First-principles data

Task: estimate the r2SCAN result for La3Ir2 in #148.
Answer: E_f -0.77 eV/atom

Q: What does PBEsol give for Na2S3 in #36?
A: The harmonic mean of the directional hole effective masses is 1.396 m0.

Q: What does PBE+U give for Na2MnNiF6 in #148?
A: The max. atomic spin moment m_s is 4.660 μB.

Task: estimate the PBE+D3(BJ) result for an isolated sheet of Sn3GeSSe7 (biaxial in-plane strain ε = +1%) (remark: doubtful).
Answer: electron band mass 0.35 m0

Q: What does PBEsol give for Zn2SeTe in R3m (-1% biaxial strain in the (0001) plane)?
A: The strain energy is 2.159 meV atom⁻¹ and the average in-plane stress (tensile positive) is -1.183 GPa.

Task: estimate the PBE+D3(BJ) result for GaAl2B3N6 in #38 (remark: doubtful).
Answer: harmonic mean of the directional hole effective masses 0.924 m0

Task: estimate the PBEsol result for LiCS2 in #14.
Answer: cell volume per atom 16.8 Å^3/atom

Q: What does r2SCAN give for Ba2TiVS6 in #164?
A: The magnetic moment per atom is 0.05 μ_B/atom.

Q: What does rev-vdW-DF2 give for Ge2As2Te5 in #164 ((0001) in-plane biaxial strain of +1.6%)?
A: The a-axis length is 4.215 Å, the lattice constant c is 16.39 Å, the density ρ is 6.144 g/cm³, the mean nearest-neighbour (NN) spacing is 2.934 Å, the shortest As–neighbor distance in the first coordination shell is 2.875 Å and the d_max from As to its first coordination shell is 3.045 Å.
Measurements on unstrained Ge2As2Te5 (trigonal, P-3m1) find a = 4.084, c = 17.01 Å and a density of 6.3 g/cm³ (X-ray density).

Q: What does r2SCAN+D3(BJ) give for In4Ga3AlN8 in #6 (applied [001]–[010] shear of +3%)?
A: The computed electronic band gap is 0.72 eV.

Q: What does PBEsol give for HfZrO4 in #4 ((010) in-plane biaxial strain of +3%)?
A: The computed smallest valence-to-conduction band gap at the same k-point is 4.082 eV.

Q: What does WC give for zinc-blende CdTe in F-43m?
A: The electron band mass is 0.05 m0.
In the lab, CdTe (F-43m) shows an electron mass of 0.11 m_e (density-of-states).

Q: What does LDA give for MgZnO2 in R-3m?
A: The cell volume per atom is 9.2 Å^3/atom.

Q: What does r2SCAN give for Pb2TeSeO6 in #6 (-2% uniaxial strain parallel to [010])?
A: The computed smallest valence-to-conduction band gap at the same k-point is 3.055 eV.

Task: estimate the MACE-MPA-0 (machine-learned potential) result for murdochite-type Mg6MnO8.
Answer: lowest zone-centre optic mode frequency (negative when imaginary) 175.4 cm-1

Q: What does PBEsol give for CsZnBr3 in P63/mmc?
A: The electron band mass is 0.30 m0.

Q: What does PET-MAD-S 1.6 (machine-learned potential) give for BaIn2P2 in P63/mmc?
A: The cell volume per atom is 28.1 Å^3/atom.
As measured, BaIn2P2 (P21/m) has a volume of 26.92 Å³/atom (90 K, diffraction).

Q: What does PBE give for CaGa5 in #216?
A: The density ρ is 5.187 g/cm³, the mean nearest-neighbour (NN) spacing is 2.953 Å, the a-axis length is 7.925 Å and the mean distance between the Ga site and its first-shell neighbors is 3.010 Å.

Q: What does SCAN give for TiTaWSi6 in #3 (-1.5% uniaxial strain parallel to [001])?
A: The near-Fermi-level density of states (DOS, window half-width ≈ 0.2 eV) is 0.317 states/eV per atom.

Task: estimate the PBEsol result for TaNb3C4 in #25 (in the TaNb3N4 lattice).
Answer: mean nearest-neighbour (NN) spacing 2.177 Å and mean distance d_avg of the 6 nearest atoms from the C site 2.209 Å

Q: What does SevenNet-l3i5 (machine-learned potential) give for Hf2Ag in #139?
A: The lowest zone-centre optic mode frequency (negative when imaginary) is 92.87 cm-1.

Task: estimate the PBEsol+D3 result for Rb4HCl3 in #123 ((100) in-plane biaxial strain of -0.5%).
Answer: computed electronic band gap 3.26 eV

Q: What does SevenNet-l3i5 (machine-learned potential) give for ScGa3N4 in #221 ((110) in-plane biaxial strain of +0.5%)?
A: The lowest zone-centre optic mode frequency (negative when imaginary) is -84.68 cm-1.

Task: estimate the PET-MAD-S 1.6 (machine-learned potential) result for Sc2InAlN4 in R3m.
Answer: bulk modulus 214 GPa